Computed values

| crystal | space group | case | method | calculated energy gap [eV] | experimental value |
|---|---|---|---|---|---|
| NbAl4 | R-3m | - | r²SCAN | 0.00 | - |
| Ta2W2O11 | R-3m | - | HSE06+D3 | 4.29 | - |
| rutile GeO2 | P4_2/mnm | +2% axial strain in the [110] direction | r²SCAN | 2.40 | unstrained GeO2 (rutile, P42/mnm): optical gap = 5.35 eV (direct-allowed transition) |
| GaTaO4 | Cmmm | +3% axial strain in the [100] direction | WC | 1.86 | unstrained GaTaO4 (P2/c): band gap = 4.61 eV (powder, diffuse reflectance) |
| Ag2Al | C2/c | - | HISS | 0.00 | - |
| SrMgAsBr | P4/nmm | - | HSE06 | 2.15 | - |
| ordered Ga0.5Al0.5N | P4/mmm | -1.5% axial strain in the [100] direction | SCAN0 | 3.57 | - |
| LaCoIn5 | P4/mmm | - | optB86b-vdW | 0.00 | - |
| SrMgTi2N4 | P4mm | - | DD-RSH-CAM | 2.02 | - |
| Al5As2Sb3 | I-4m2 | +2% biaxial strain in the (001) plane | r²SCANh | 1.46 | - |
| Sr2AuAs | R-3m | - | HSE06 | 0.64 | - |
| α-SnS | - | -1.5% axial strain in the [010] direction | B3PW91 | 1.84 | unstrained SnS (Pnma): band gap = 1.07 eV |